Benchmark for dehydroxylated pyrophyllite (Al2Si4O11)

Volume: calculated: SevenNet-0+D3(BJ) (machine-learned potential) 13.14 Å³/atom; HSE06+D3(BJ) 12.74 Å³/atom; r2SCAN+rVV10 12.77 Å³/atom; r2SCAN+D3(BJ) 12.79 Å³/atom; MACE-MPA-0+D3(BJ) (machine-learned potential) 13.16 Å³/atom; SCAN+rVV10 12.69 Å³/atom; r2SCAN+D4 12.81 Å³/atom; rev-vdW-DF2 13.09 Å³/atom; HSE06+D3 13.06 Å³/atom; r2SCAN+U+rVV10 12.77 Å³/atom; rVV10 13.18 Å³/atom; SevenNet-l3i5+D3(BJ) (machine-learned potential) 13.12 Å³/atom | measured: 13.06 Å³/atom (diffraction); 13.02 Å³/atom (diffraction)